Simulation summary

diamond (carbon) by rVV10 → isotropic aggregate VP 17.85 km/s, polycrystalline transverse sound velocity 12.15 km/s, ΘD (elastic) 2200 K; vs measured: longitudinal speed of sound = 18 km/s (diamond, 293 K), transverse speed of sound = 12.35 km/s (295 K, Voigt-Reuss-Hill average of measured elastic constants), Debye temperature = 2240 K (diamond, from elastic constants)
GaB3N2As2 (Imm2) by DFT (LDA) → E_f 0.07 eV atom⁻¹